First-principles data

compound, symmetry, system, functional, volume [Å³ per atom], experimental value
monoclinic Y2O3, C2/m, -, DFT-PBEsol, 13.5, "Y2O3 (Ia-3): volume 14.90 Å³/atom (295 K, diffraction)"
Nb2MoO8, Cmm2, -1.2% uniaxial strain along [010], PET-MAD-S 1.6 (machine-learned potential), 14.0, -
Ge2Si5, R3m, -, PET-OMat-S (machine-learned potential), 21.3, -
NiPtF6, R-3, -, PBEsol+U, 11.9, volume 12.00 Å³/atom (diffraction)
CrAu2, "I4/mmm, No. 139", "ε_[001] = +2.4%, uniaxial", MACE-MPA-0 (machine-learned potential), 17.3, -
LaPt2Zn2, "P4/mmm, No. 123", -, DFT-PBEsol, 19.1, -
PbZnSeTe, "P2/m, No. 10", -, PET-OMat-S (machine-learned potential), 27.0, -
Fe4Ir, "I4/m, No. 87", -, PET-OMat-S (machine-learned potential), 12.4, -
Mg2AuInS4, "I-42m, No. 121", +3% (001) biaxial strain, hybrid DFT (HSE06), 23.6, -
CoNiCl6, "R3m, No. 160", -, rev-vdW-DF2, 21.1, -
Nb2Mn3Pd, "P63/mmc, No. 194", -, hybrid DFT (HSE06), 13.6, -
C12H8Br2AuN4, P-1, at 7.5 GPa, HSE06+D3(BJ), 9.7, -